{"compound": "A15 Nb3Ge", "space_group": "Pm-3n", "method": "DFT (PBEsol)", "volume [Å³/atom]": 17, "expt.": "volume 17.25 Å³/atom (diffraction)"}
{"compound": "spherocobaltite (CoCO3)", "method": "BEEF-vdW", "energy of formation [eV/atom]": -1.1, "expt.": "formation enthalpy -723 kJ/mol"}
{"compound": "perovskite SnBaO3", "method": "DFT (r2SCAN)", "lattice constant a [Å]": 4.137, "expt.": "a = 4.109 Å (cubic perovskite)"}
{"compound": "perovskite InLaO3", "method": "r2SCAN+D4", "volume [Å³/atom]": 14, "expt.": "volume 13.97 Å³/atom (295 K, diffraction)"}
{"compound": "filled skutterudite Ru4LaP12", "method": "MS2", "elastic constant C33 [GPa]": 312, "elastic constant C44 [GPa]": 111, "elastic constant C66 [GPa]": 111}
{"compound": "CoPS3", "space_group": "C2/m", "method": "PBE0", "spin moment of Co [μB]": 2.61, "expt.": "ordered moment 3.36 μB (monoclinic layered, single crystal, for Co, 4 K, single-crystal neutron diffraction)"}
{"compound": "TlSe-type InTlTe2", "system": "on the r2SCAN+rVV10 structure", "method": "r2SCAN0", "calculated least direct gap [eV]": 1.92}
{"compound": "gamma-CuBr", "method": "DFT (r2SCAN)", "lattice constant a [Å]": 5.656, "expt.": "a = 5.691 Å (sphalerite, 298 K)"}
{"compound": "brannerite-type V2MgO6", "method": "DFT (r2SCAN)", "energy of formation [eV/atom]": -2.6, "expt.": "formation enthalpy -2.5353 eV/atom (298 K)"}
{"compound": "delta-TaN", "method": "SCAN", "lattice constant a [Å]": 4.378, "expt.": "a = 4.336 Å (δ, NaCl type, 298 K)"}
{"compound": "BeAlSiO4(OH)", "space_group": "P21/c", "method": "DFT (r2SCAN)", "isotropic shear modulus [GPa]": 101, "isotropic Young's modulus [GPa]": 249, "isotropic Poisson's ratio": 0.237, "elastic constant C11 [GPa]": 296, "elastic constant C12 [GPa]": 86.4, "elastic constant C13 [GPa]": 104}
{"compound": "PtS", "space_group": "P42/mmc", "method": "BEEF-vdW, with its ensemble's spread", "energy of formation [eV/atom]": -0.4, "expt.": "formation enthalpy -82 kJ/mol (tetragonal)"}
{"compound": "Sn3Hf5", "space_group": "P63/mcm, #193", "method": "LAK", "lattice constant a [Å]": 8.506, "lattice constant c [Å]": 5.782, "expt.": "a = 8.36, c = 5.71 Å (D8_8)"}
{"compound": "alpha-InCl", "space_group": "P213", "method": "hybrid DFT (HSE06)", "calculated band gap [eV]": 2.9}
{"compound": "chalcostibite CuSbS2", "space_group": "Pnma", "method": "DFT (PBEsol)", "energy of formation [eV/atom]": -0.3, "expt.": "formation enthalpy -126.9 kJ/mol (powder, 298 K, EMF with a Cu+ solid electrolyte)"}
{"compound": "wurtzite ZnO", "space_group": "P63mc", "method": "B3LYP", "bulk modulus [GPa]": 137, "expt.": "bulk modulus 141.4 GPa"}
{"compound": "Pd3P2S8", "space_group": "P-3m1", "method": "vdW-DF3-opt2", "energy of formation [eV/atom]": -0.3}
{"compound": "Fe2P-type Ni2P", "method": "r2SCAN-L", "volume [Å³/atom]": 11, "expt.": "volume 11.17 Å³/atom (diffraction)"}
{"compound": "In2La2BaSe7", "space_group": "Pbam, #55", "method": "DFT (PBE)", "volume [Å³/atom]": 28}
{"compound": "TiCu3LiS4", "space_group": "P-43m, #215", "system": "on the r2SCAN structure", "method": "hybrid DFT (HSE06)", "calculated band gap [eV]": 2.6, "expt.": "band gap 2.23 eV (powder, diffuse reflectance)"}
{"compound": "Ni2TaAl", "space_group": "Fm-3m", "method": "DFT (LDA)", "volume [Å³/atom]": 13}
{"compound": "fluorite-type CoSi2", "space_group": "Fm-3m", "method": "PBE0", "Debye temperature [K]": 530, "expt.": "Debye temperature 520 K (calorimetric, low-temperature specific heat)"}
{"compound": "sphalerite ZnSe", "method": "PBE0", "calculated band gap [eV]": 3.0, "expt.": "band gap 2.7 eV (bulk)"}
{"compound": "NaYbS2", "space_group": "R-3m", "method": "r2SCANh", "spin moment of Yb [μB]": 0.92}